Simulation summary

CaGa2S3Se [P1]
functional: r²SCANh
calculated minimum direct band gap: 4.049 eV

rock-salt NaF
functional: LDA
calculated minimum direct band gap: 6.434 eV
expt.: band gap 11.5 eV

ordered In0.2Al0.8Sb0.8P0.2 [Cm]
functional: LDA
remark: doubtful: the result may owe much to the strain of another method's geometry
calculated minimum direct band gap: 0.693 eV

B5P3AsSb [R3m]
functional: AM05
calculated minimum direct band gap: 1.700 eV

ScAgS2 [P-42_1m]
functional: SCAN
calculated minimum direct band gap: 0.987 eV

PbPtO4 [I4_1md], in the SnPtO4 lattice
functional: DSH
calculated minimum direct band gap: 3.143 eV

SnGe3Si6 [I-4m2], -1% uniaxial strain along [110]
functional: PBEsol
calculated minimum direct band gap: 0.162 eV

AgMgBO3 [P-1]
functional: HSE06
calculated minimum direct band gap: 3.195 eV

Sr3Ti2ZrO9 [P-3m1], (0001) biaxial strain, ε = +2.4%
functional: HLE16
calculated minimum direct band gap: 2.159 eV

ordered In0.25Al0.75Sb0.25As0.75 [Pm], in the InGa3SbAs3 lattice
functional: HSE06
calculated minimum direct band gap: 1.375 eV

tetragonal zircon BiVO4 [I4_1/amd]
functional: HISS
calculated minimum direct band gap: 4.235 eV

Tl2H2I3Br [Fmm2], -1% biaxial strain in the (001) plane
functional: HSE06
calculated minimum direct band gap: 2.829 eV

ordered Hg0.25Zn0.75Se0.5Te0.5 [P3m1], +1.5% strain applied along the [11-20] axis
functional: TPSSh
calculated minimum direct band gap: 0.411 eV

Ba2CdCaSe4 [P2/m], on the lattice of Ba2SrCaSe4
functional: r²SCAN+D3(BJ)
calculated minimum direct band gap: 1.669 eV

AgHg2InSe4 [I-42m]
functional: HSE06
calculated minimum direct band gap: 0.350 eV
harmonic mean of the directional hole effective masses: 0.108 mₑ

Cs2KZrOH5 [I4mm]
functional: PBEsol
calculated minimum direct band gap: 2.228 eV

ordered SnPbSTe0.5Se0.5 [Pm]
functional: DD-RSH-CAM
calculated minimum direct band gap: 1.212 eV

ordered In0.6Al0.4P0.6Sb0.4 [R3m], strained +1.5% in shear between [11-20] and [0001]
functional: HSE06
calculated minimum direct band gap: 0.232 eV
strain energy per atom: 0.559 meV atom⁻¹
shear stress: 0.442 GPa

Cd3Hg3Se2Te4 [Cm], +1.2% uniaxial strain along [010]
functional: r²SCAN
calculated minimum direct band gap: 0.245 eV

Cu2SnS3 [Imm2], (001) biaxial strain, ε = -1%
functional: HSE06
remark: doubtful
calculated minimum direct band gap: 0.620 eV

Li9NTe3 [Pm-3m]
functional: DSH
calculated minimum direct band gap: 3.156 eV

CsSrInBr6 [P312], on the lattice of CsSrInCl6
functional: LC-ωPBE+SOC
calculated minimum direct band gap: 9.177 eV

MgLa2GeO6 [R-3], at 10 GPa
functional: evGW0@r²SCAN
calculated minimum direct band gap: 7.457 eV

Na2AlH5 [P4/mmm]
functional: GW (G0W0@r²SCAN)
calculated minimum direct band gap: 4.878 eV